We ran r²SCAN on TiZrSr₂O₆ [I4/m] and found that its calculated band gap Eg is 3.01 eV.
When GaInSb₂ [P3m1] is calculated with HSEsol, the calculated band gap Eg is 0.00 eV. In the lab, Ga0.5In0.5Sb (alloy, F-43m) shows a band gap of 0.34 eV.
When an isolated sheet of MoWS₂Te₂ is calculated with PBEsol, the calculated band gap Eg is 1.02 eV.
We ran PBEsol on the (010) surface of FeGeSi [Ima2] (8.5 Å film) and found that its calculated band gap Eg is 0.00 eV.
We ran LDA on the (10-10) surface of PtCuSn2 [P-3m1] (14.1 Å film) and found that its calculated band gap Eg is 0.00 eV.
When the (110) surface of Pd [Fm-3m] (12.3 Å film) is calculated with PBEsol, the calculated band gap Eg is 0.00 eV. When bulk Pd (Fm-3m) is measured, the band gap is 0 eV (a metal, no gap).
We ran PW91 on Sn₂LaNaO₆ [Amm2] and found that its calculated band gap Eg is 1.08 eV.
We ran PBEsol on the (11-20) surface of Si4C [R3m] (3.5 Å film) and found that its calculated band gap Eg is 0.54 eV. Experiment gives Si0.8C0.2 (alloy, amorphous) a band gap of 2.0 eV (film, plasma-deposited from SiH4 and C2H4).
When In₃As₂P [Cmc2₁] is calculated with BLYP+D3(BJ), the calculated band gap Eg is 0.00 eV. Experimentally, In3As2P (alloy, F-43m) has a band gap of 0.7 eV (0 K, transmission edge and photoluminescence).
When the (100) surface of LaYV2O8 [I-4m2] (3.6 Å film) is calculated with PBEsol, the calculated band gap Eg is 3.34 eV.
We ran WC on a (100) slab of hafnium titanate [C2/m] (12.1 Å thick) and found that its calculated band gap Eg is 3.10 eV. When HfTiO4 (orthorhombic, Pbcn) is measured, the optical gap is 3.42 eV (film, annealed, indirect allowed transition, XPS Hf:Ti 0.38:0.62, optical absorption).
We ran HSE06@PBE on a sheet of SnSeS [P1] (2 layers) and found that its calculated band gap Eg is 1.70 eV. Experimentally, SnSeS (alloy, P-3m1) has a band gap of 1.59 eV (nanostructure, diffuse reflectance).
We ran PW91 on SnGeTeSe [Cm] and found that its calculated band gap Eg is 0.22 eV.
We ran PBE on CdGeZn₂Sn₂O₈ [C2/m] (remark: doubtful: the gap is so narrow that the bands may be crossed or inverted) and found that its calculated band gap Eg is 0.14 eV.
We ran HSE06 on the (100) surface of Pb3S2Se [C2/m] (6.4 Å film) and found that its calculated band gap Eg is 0.55 eV.
We ran PBEsol on a (110) slab of titanium dioxide-B (3.6 Å thick) and found that its calculated band gap Eg is 3.18 eV. Experimentally, TiO2 (TiO2 (B), C2/m) has a band gap of 3.0 eV (n-type).
When a slab cut parallel to the (111) plane of Ir₃Hf (thickness ≈ 9 Å) is calculated with LDA, the calculated band gap Eg is 0.00 eV.
We ran PBEsol on a (010) slab of orthorhombic magnesium silicon nitride [Pna2₁] (6.5 Å thick) and found that its calculated band gap Eg is 2.67 eV. Measurements on bulk MgSiN2 (Pna21) find a band gap of 5.6 eV (X-ray emission and absorption).
We ran r²SCAN on LaFe2Ge2 [I4/mmm] and found that its calculated band gap Eg is 0.00 eV. In the lab, it shows a band gap of 0 eV (a metal, no gap).
When MgCd4ZnS6 [Pm] is calculated with HSE06@PBE, the calculated band gap Eg is 2.54 eV.
We ran LDA on a slab cut parallel to the (010) plane of PtTiSi₂ (slab thickness of about 13 Å, indexed in the ordered cell, Pt atoms nearest the surface replaced with Pd) and found that its calculated band gap Eg is 0.00 eV.
When Al₅GaPSb₄As [Pm] is calculated with HSE06@PBE, the calculated band gap Eg is 1.05 eV.
We ran HSE06@PBE on the (111) surface of fluorite CdF2 [Fm-3m] (19.0 Å film) and found that its calculated band gap Eg is 4.99 eV. In the lab, bulk CdF2 (Fm-3m) shows a band gap of 7.8 eV (an indirect gap, at an unstated temperature).
When the (110) surface of zinc-blende CdSe [F-43m] (8.8 Å film) is calculated with PBE, the calculated band gap Eg is 1.34 eV. In experiments on bulk CdSe (zincblende, F-43m), the band gap is 1.67 eV.